* hexagonal vanadium diboride: DFT-PBEsol density of electronic states g(E) within roughly 0.2 eV on either side of the Fermi level 0.395 states/eV per atom, average Fermi velocity 4.998 10⁵ m/s, VRH shear modulus G 256.1 GPa, E_Hill 597.9 GPa, stiffness matrix element C11 710.9 GPa, stiffness matrix element C12 126.8 GPa; vs experimental value: Young's modulus = 510 GPa
* rock-salt BaTe (space group Fm-3m), +0.75% uniaxial strain along [110]: DFT (LDA) (remark: doubtful) me* 0.29 mₑ
* ordered In0.5Ga0.5N (space group R-3m, rhombohedral), +2% uniaxial deformation along [0001]: SevenNet-l3i5 (machine-learned potential) energy relative to the unstrained structure 4.126 meV per atom, σ_uniaxial (tensile > 0) 5.812 GPa
* AlCuRh (space group F-43m, cubic): DFT-r2SCAN (remark: without LO-TO splitting) highest Γ-point phonon frequency 282 cm^-1
* 3C-silicon carbide, -1.2% uniaxial deformation along [110]: PET-MAD-S 1.6 (machine-learned potential) cell volume per atom 10.3 Å³/atom; vs experimental value: unstrained SiC (F-43m): volume = 10.35 Å³/atom (diffraction)
* Ta2VN3 (space group P-6): DFT-PBEsol bulk modulus B0 306 GPa
* delta-titanium dihydride: MACE-MPA-0 (machine-learned potential) cell volume per atom 7.1 Å³/atom; vs experimental value: volume = 7.25 Å³/atom (diffraction)
* AlCuNi (space group Imm2, orthorhombic): PET-OMAD-S (machine-learned potential) bulk modulus B0 152 GPa
* Al3PSb2 (space group I-4m2), +3.38% shear strain between [001] and [100]: revPBE+D3(BJ) calculated Eg 0.86 eV
* B32 InNa: DFT-r2SCAN electron-phonon coupling strength λ 0.232, electronic mean free path ℓ at 300 K 18.07 nm
* cubic diamond (carbon), (001)-plane biaxial strain: -0.8%: DFT-PBEsol me* 0.39 mₑ; vs experimental value: unstrained C (diamond, Fd-3m): electron mass = 0.386 m_e (single crystal, conductivity, time-resolved cyclotron resonance)
* HgRb2O2 (space group I4/mmm, tetragonal): DFT-PBEsol VRH shear modulus G 12.41 GPa, E_Hill 32.47 GPa, stiffness matrix element C11 36.45 GPa, stiffness matrix element C12 17.21 GPa, stiffness matrix element C13 21.01 GPa
* ordered Sc0.5Ga0.5N (space group P3m1, trigonal), P = 5 GPa: DFT-PBEsol cell parameter a 3.333 Å, c 5.155 Å, mass density 4.776 g/cm3, mean NN distance 1.966 Å, smallest first-neighbour distance of gallium 1.928 Å, longest Ga bond length in the first coordination shell 1.992 Å
* rhombohedral silver antimony telluride: rSCAN cell volume per atom 28.4 Å³/atom; vs experimental value: AgSbTe2 (P4/mmm): volume = 27.91 Å³/atom (293 K, diffraction)
* PtNi2Ti (space group Fm-3m, cubic): RPBE cell volume per atom 13.5 Å³/atom
* SrGaSiH (space group P3m1): PBE+D3(BJ) calculated Eg 0.30 eV
* Al2RhTi (space group P-6m2, hexagonal): DFT-PBEsol Debye temperature from elastic wave velocities 490.9 K
* scheelite-type NaO4I: DFT-PBEsol calculated minimum direct energy gap 1.884 eV
* silicon: DFT (LDA) polycrystalline longitudinal sound velocity 8.739 km/s, speed of sound (shear waves, polycrystal) 5.166 km/s, Debye temperature from elastic wave velocities 631.0 K; vs experimental value: longitudinal speed of sound = 8.43 km/s (approximate), transverse speed of sound = 5.39 km/s (single crystal), Debye temperature = 645 K (cubic, single crystal)
* Ti2CuAl (space group P4/mmm): DFT-PBE cell volume per atom 15.3 Å³/atom
* LiC (space group Immm, orthorhombic), (001)-plane biaxial strain: +0.8%: DFT (LDA) cell volume per atom 11.1 Å³/atom; vs experimental value: unstrained LiC (Immm): volume = 11.99 Å³/atom (diffraction)
* B2 RuAl (space group Pm-3m): DFT-PBE ν (Hill average) 0.275, polycrystalline longitudinal sound velocity 6.657 km/s, speed of sound (shear waves, polycrystal) 3.708 km/s, Debye temperature from elastic wave velocities 515.6 K; vs experimental value: Poisson's ratio = 0.28 (polycrystal, experimental column of Table 8)
* low-temperature Ir2LaSi2: DFT-r2SCAN density of electronic states g(E) within roughly 0.2 eV on either side of the Fermi level 0.327 states/eV per atom, direction-averaged Drude plasma frequency 4.142 eV, ωp (basal plane) 3.344 eV, unscreened plasma frequency along c 5.396 eV, direction-averaged ρλ 18.76 10⁻¹⁶ Ω m², ρλ perpendicular to the c-axis 27.16 10⁻¹⁶ Ω m²
* NbAlHf2N4 (space group I-4m2, tetragonal): DFT-r2SCAN mass density 10.29 g/cm3, mean NN distance 2.106 Å, cell parameter a 4.433 Å, c 8.755 Å, average distance from the Al site to its 6 nearest neighbors 2.136 Å